formula	symmetry	system	method	remark	result	lab value
ordered AgZn0.5Hg0.5AsS3	P1	-	r2SCAN+D3(BJ)	-	me* 0.57 m0	-
MnIr2NiAl4	Cmmm	on the lattice of MnCo2NiAl4	PBE	-	density of electronic states g(E) within roughly 0.4 eV on either side of the Fermi level 0.397 states/eV per atom; spin polarisation near the Fermi level -29.67 %; highest spin moment of any atom 0.998 μ_B	-
cubic Ag2O	Pn-3m	-	PBE	without LO-TO splitting	maximum zone-center phonon frequency (no LO-TO splitting) 514 cm^-1	highest zone-centre phonon 540 cm⁻¹ (powder, 300 K, far-infrared absorption)
Cu2IrGa	Fm-3m	at 15 GPa	LDA	-	volume 12 Å3/atom	-
Ru3Co3Al2	P-6m2	-	vdW-DF2	-	density of electronic states g(E) within roughly 0.2 eV on either side of the Fermi level 1.371 states/eV per atom; spin polarisation near the Fermi level -28.86 %; highest spin moment of any atom 1.330 μ_B	-
L10 NiCu	-	(100)-plane biaxial strain: +1.5%	LDA	-	lowest zone-center optical phonon frequency (negative if imaginary) 190.1 cm^-1	-
ZrVN2	P-3m1	(0001)-plane biaxial strain: -4.5%	PBE	-	density of electronic states g(E) within roughly 0.2 eV on either side of the Fermi level 0.543 states/eV per atom; ⟨vF⟩ 3.831 10⁵ m/s	-
Sc2Al2C2Ge	R3m	-	PBEsol	-	density of electronic states g(E) within roughly 0.2 eV on either side of the Fermi level 0.531 states/eV per atom	-
ordered Sn0.25Ge0.25Si0.5O2	C2	uniaxially strained by -2% along [100]	PBE	-	distance from O to its farthest first-shell neighbor 1.771 Å; average transverse strain 0.379 %	-
ordered Hg0.5Mg0.25Zn0.25S	P3m1	40% unlike-species pairs, P3m1 ordering	PBEsol	-	volume 23 Å3/atom	-
rubidium auride (RbAu)	Pm-3m	(001) in-plane biaxial strain of +2.25%, no out-of-plane cell relaxation	r2SCAN	-	average high-frequency dielectric constant 4.768	-
ordered W0.75Mo0.25Se2	P-6m2	uniaxially strained by +1.5% along [1-100]	HSE06@PBE	-	calculated band-gap energy 1.3 eV	-
AlB3P4	Pmm2	-	PBE	-	calculated band-gap energy 0.8 eV	-
ordered Cd0.5Zn0.5O	Cm	(001) in-plane biaxial strain of -3%, no out-of-plane cell relaxation	PET-OMat-S+D3(BJ) (machine-learned potential)	-	E(ε) − E(0) 19.66 meV per atom; ⟨σ∥⟩ (tension positive) -7.849 GPa	-
Cr2OSe	P-4m2	antiferromagnetic order between adjacent (110) planes	LDA	-	calculated band-gap energy 0.0 eV	-
As3In2GaSe6Te3	-	sheet	PBEsol	doubtful	ionization potential 4.8 eV	-